CsDyCdSe3 (Cmcm); rVV10; volume: 32 Å³/atom; vs experiment: volume 31.00 Å³/atom (153 K, diffraction)